DFT (r2SCAN) gives Cu2 Li2 Mo1 O4 (C2/m) an average volume per atom of 9.9 Å^3/atom. PET-OMat-S (machine-learned potential) gives Mo1 Nb4 Re1 (Cmmm) an average volume per atom of 17.2 Å^3/atom. DFT (r2SCAN) predicts that F5 Sn1 V1 (Immm) (ferromagnetic (001) planes stacked antiferromagnetically) has an average volume per atom of 16.3 Å^3/atom. PET-OMat-S (machine-learned potential) predicts that C40 niobium disilicide has an average volume per atom of 14.8 Å^3/atom. When it is measured, the volume is 14.60 Å³/atom (diffraction).